crystal  symmetry  method  remark  result  observed
Sr6Zn3Ga2Sn2Se16  I213  HSE06 hybrid DFT  -  calculated E_g^dir 2.69 eV  -
TaSbO4  Pnna  HSE06 hybrid DFT  -  calculated E_g^dir 4.19 eV; bandgap calculated with spin–orbit coupling (SOC) 4.13 eV  TaSbO4 (phase not stated): band gap = 3.7 eV (powder); TaSbO4 (Pna21): band gap = 3.7 eV (powder, diffuse reflectance)
lithium rhenate(VII) (LiReO4)  P-1  HSE06 hybrid DFT  -  calculated E_g^dir 5.74 eV  -
Zr4Se7S  P3m1  HSE06 hybrid DFT  -  calculated E_g^dir 1.23 eV; bandgap calculated with spin–orbit coupling (SOC) 0.88 eV  -
TlDyO2  R-3m  HSE06 hybrid DFT  4f levels left out  calculated E_g^dir 2.34 eV; bandgap calculated with spin–orbit coupling (SOC) 2.14 eV  -
CsZn4Ga3Al2Te3Se9  P1  HSE06 hybrid DFT  -  calculated E_g^dir 2.82 eV; bandgap calculated with spin–orbit coupling (SOC) 2.66 eV  -
BiBeB3O7  Pc  HSE06 hybrid DFT  -  calculated E_g^dir 5.69 eV; bandgap calculated with spin–orbit coupling (SOC) 4.05 eV; density 5.89 g/cm³; energy relative to competing phases 5 meV/atom  -
BaSnN2  Cmce  HSE06 hybrid DFT  -  calculated E_g^dir 1.95 eV; bandgap calculated with spin–orbit coupling (SOC) 1.95 eV  -
Ac9Sb4As2N3  Pnma  HSE06 hybrid DFT  -  calculated E_g^dir 0.71 eV  -
Cs5Ga2Al3Te10  I4/mcm  HSE06 hybrid DFT  -  calculated E_g^dir 2.17 eV  -
strontium dioxide (SrO2)  Pa-3  HSE06 hybrid DFT  -  calculated E_g^dir 5.18 eV  -
larnite (calcium orthosilicate)  -  HSE06 hybrid DFT  -  calculated E_g^dir 6.65 eV  -
BaLaAlHfO6  R3  HSE06 hybrid DFT  -  calculated E_g^dir 5.89 eV; bandgap calculated with spin–orbit coupling (SOC) 5.80 eV  -
Cu2SiSe3  Cc  HSE06 hybrid DFT  -  calculated E_g^dir 1.50 eV; bandgap calculated with spin–orbit coupling (SOC) 1.46 eV; density 5.16 g/cm³; energy relative to competing phases -19 meV/atom  density = 5.15 g/cm³ (β, monoclinic)
Ti2GeO6  Fddd  HSE06 hybrid DFT  -  calculated E_g^dir 4.15 eV; density 4.41 g/cm³; energy relative to competing phases 39 meV/atom  -
Al3AsS3  Pc  HSE06 hybrid DFT  -  calculated E_g^dir 3.15 eV  -
CsGdF4  P21/m  HSE06 hybrid DFT  -  calculated E_g^dir 8.73 eV  -
Ca5Si2O8(O2)  P2_1/c  HSE06 hybrid DFT  -  calculated E_g^dir 4.74 eV; density 2.95 g/cm³; energy relative to competing phases 57 meV/atom  -
hafnium zirconate (HfZrO4)  P2_1  HSE06 hybrid DFT  -  calculated E_g^dir 5.41 eV; bandgap calculated with spin–orbit coupling (SOC) 5.34 eV  -
YBiAsI3  P3  HSE06 hybrid DFT  -  calculated E_g^dir 1.80 eV; bandgap calculated with spin–orbit coupling (SOC) 1.02 eV  -
SrSiAs2  I-42d  HSE06 hybrid DFT  -  calculated E_g^dir 1.71 eV; bandgap calculated with spin–orbit coupling (SOC) 1.39 eV  -
SrCaTi2O6  Pmn21  HSE06 hybrid DFT  -  calculated E_g^dir 3.87 eV; density 4.61 g/cm³  -
Ag4TiSnS6  P3  HSE06 hybrid DFT  -  calculated E_g^dir 0.98 eV; bandgap calculated with spin–orbit coupling (SOC) 0.84 eV  -
VO  Pmmn  HSE06 hybrid DFT  -  calculated E_g^dir 3.59 eV; density 5.64 g/cm³; energy relative to competing phases -39 meV/atom  VO (Fm-3m): density = 5.758 g/cm³
PbGe2O6  P-31m  HSE06 hybrid DFT  -  calculated E_g^dir 1.85 eV; bandgap calculated with spin–orbit coupling (SOC) 1.79 eV  -
NaFeB2O5  P-1  r2SCAN meta-GGA  -  calculated E_g^dir 1.67 eV  -
CdZn4Be3Se8  Cmm2  HSE06 hybrid DFT  -  calculated E_g^dir 2.90 eV  -
CaMgS2  I4_1/amd  r2SCAN meta-GGA  -  calculated E_g^dir 3.38 eV  -
Ca4CuB3N6  Im-3m  HSE06 hybrid DFT  -  calculated E_g^dir 2.46 eV  -
RbK2NaMg6Sn2O12  Cmcm  HSE06 hybrid DFT  -  calculated E_g^dir 5.11 eV  -
NaMgP  P4/nmm  HSE06 hybrid DFT  -  calculated E_g^dir 2.42 eV  -
wolframite-type GaTaO4  P2/c  HSE06 hybrid DFT  -  calculated E_g^dir 5.35 eV; bandgap calculated with spin–orbit coupling (SOC) 5.15 eV  band gap = 4.61 eV (powder, diffuse reflectance)